1. Cd1 Mg3 Ni2 Te6 (Pm): SevenNet-l3i5 (machine-learned potential) (remark: without LO-TO splitting) top optical phonon 269 cm-1
2. ordered Sc0.5Al0.5N (P4/mmm), +0.8% biaxial strain in the (110) plane: LDA (remark: without LO-TO splitting) top optical phonon 637 cm-1
3. Au1 La1 (Cmcm), +0.5% biaxial strain in the (001) plane: PBEsol (remark: without LO-TO splitting) top optical phonon 122 cm-1
4. 1T-hafnium disulphide, +2.25% shear strain between [1-100] and [11-20]: LDA (remark: without LO-TO splitting) top optical phonon 336 cm-1; vs measured: unstrained HfS2 (P-3m1): highest zone-centre phonon = 336 cm⁻¹ (single crystal, Raman scattering)
5. Cr1 Fe1 La2 O6 (R-3): MACE-MPA-0 (machine-learned potential) (remark: without LO-TO splitting) top optical phonon 560 cm-1
6. cadmium(II) telluride: PET-OMAD-S (machine-learned potential) (remark: without LO-TO splitting) top optical phonon 143 cm-1; vs measured: highest zone-centre phonon = 141 cm⁻¹ (Raman scattering)
7. Cl1 Cu3 S3 Te1 (R3m): r2SCAN (remark: without LO-TO splitting) top optical phonon 353 cm-1; vs measured: highest zone-centre phonon = 359 cm⁻¹ (powder, Raman)
8. Cu10 Hf1 Sr1 (P6/mmm): LDA (remark: without LO-TO splitting) top optical phonon 359 cm-1
9. ordered Sn0.5Si0.5O2 (I-4), on the lattice of GeSiO4: PBEsol (remark: without LO-TO splitting) top optical phonon 940 cm-1
10. 3R-gallium(II) selenide, +2.4% biaxial strain in the (0001) plane, other dimensions held: PET-OMAD-S+D3(BJ) (machine-learned potential) (remark: without LO-TO splitting) top optical phonon 296 cm-1; vs measured: unstrained GaSe (γ, R3m): highest zone-centre phonon = 307.4 cm⁻¹ (single crystal, 298 K, A1 mode, Raman scattering)
11. ordered Mg0.5Hg0.5S (R3m), +3% biaxial strain in the (0001) plane, other dimensions held: r2SCAN (remark: without LO-TO splitting) top optical phonon 309 cm-1
12. ordered In0.25Ga0.75S (P3m1): r2SCAN+D3(BJ) (remark: without LO-TO splitting) top optical phonon 354 cm-1
13. rock-salt ZrN (Fm-3m), -1.5% biaxial strain in the (001) plane: MACE-MPA-0 (machine-learned potential) (remark: without LO-TO splitting) top optical phonon 446 cm-1
14. In7P2As5 (R3m): GFN1-xTB (tight binding) (remark: without LO-TO splitting) top optical phonon 340 cm-1
15. ruthenium metal, -0.8% biaxial strain in the (10-10) plane: EAM (force field) (remark: without LO-TO splitting) top optical phonon 306 cm-1
16. Hf1 O4 Sn1 (Cmmm), on the lattice of SnGeO4: PET-MAD-S 1.6 (machine-learned potential) (remark: without LO-TO splitting) top optical phonon 970 cm-1